| crystal | space group | system | theory | remark | result | lab value |
|---|---|---|---|---|---|---|
| intermetallic VMnIrNi | Pmmm | - | WC | doubtful | DOS near E_F (about ±0.2 eV) 0.791 states/eV per atom; ⟨v_F⟩ 3.249 10⁵ m/s; electron spin polarization in an energy window around E_F 2.66 %; largest local magnetic moment (spin contribution) 1.896 μ_B; magnetocrystalline anisotropy energy E_MCA (positive favors an easy axis) -0.338 meV/atom; magnetocrystalline anisotropy energy density (positive for an easy axis) -4.458 MJ/m³ | - |
| titanium cobalt silicide TiCoSi | P-62m | under biaxial strain of -4.5% in the (10-10) plane | HSE06 | - | DOS near E_F (about ±0.2 eV) 0.359 states/eV per atom | - |
| intermetallic Mn5Ga | Cmmm | under biaxial strain of -0.5% in the (001) plane | PBEsol | - | DOS near E_F (about ±0.2 eV) 0.998 states/eV per atom; electron spin polarization in an energy window around E_F 39.96 %; largest local magnetic moment (spin contribution) 2.603 μ_B; E_strain 0.702 meV/atom; mean in-plane stress σ_∥ (positive = tensile) -1.979 GPa | - |
| VPd3 | P63/mmc | - | PBEsol | - | DOS near E_F (about ±0.2 eV) 0.834 states/eV per atom; electron spin polarization in an energy window around E_F 52.29 %; Hill shear modulus 76.34 GPa; modulus of elasticity (Hill average) 204.8 GPa; elastic modulus C11 343.2 GPa; elastic modulus C12 155.5 GPa | VPd3 (I4/mmm): shear modulus = 75.5 GPa (ultrasonic sound velocities at 10 MHz) |